Simulation summary

formula	symmetry	system	method	calculated bandgap energy [eV]	observed
MgGeN2 (magnesium germanium nitride)	No. 156	ε_biax = -1.5% in the (0001) plane	HSE06	1.6	MgGeN2 (Pna21): band gap = 4.28 eV (film, optical transmittance)
KF	Fm-3m	+3% biaxial strain in the (001) plane	PW91	5.8	unstrained KF (Fm-3m): band gap = 10.9 eV
NiAs-type magnesium selenide	No. 194	-	LDA	2.2	MgSe (zincblende, F-43m): band gap = 4.0 eV
WSi	Pm-3m	-	LDA	0.0	-
α-N2SZr2	-	-	r2SCAN	0.9	N2SZr2 (P63/mmc): optical gap = 2.9 eV (film, nanostructure, 99 nm, ellipsometry)
AlIn2Sb3	No. 119	-	HSE06@PBE	0.9	-
AsBaLi	No. 187	-	LDA	0.4	-
C2PtRb2	No. 164	(0001) biaxial strain, ε_∥ = +3%, ε_⊥ = 0	PBEsol	0.9	-
SiC	P3m1	-	r2SCAN	0.8	SiC (4H, P63mc): band gap = 3.23 eV (indirect)
hcp cadmium	-	2 GPa	PBEsol+D3(BJ)	0.0	Cd (P63/mmc) at ambient pressure: band gap = 0 eV (a metal, no gap)
zinc-blende ZnS	No. 216	-	HSE06@PBE	3.4	band gap = 3.6 eV (sphalerite)
Bi2CaSr2	No. 164	-	LDA	0.2	-
wurtzite SiGe	P63mc	-	GW (G0W0 from PBE)	0.9	Si0.5Ge0.5 (alloy, amorphous): optical gap = 1.43 eV (film, hydrogenated a-Si,Ge:H, about 50 at.% Ge, magnetron sputtered, Tauc plot)
Al2AsSb	No. 115	under uniaxial strain of -2.4% in the [001] direction	LDA	0.6	-
HfWCN	P3m1	-	PBE	0.0	-
KYS2	R-3m	-	HSE06@PBE	3.4	KYS2 (R-3m): band gap = 4.01 eV (doped, band edge in photoluminescence excitation)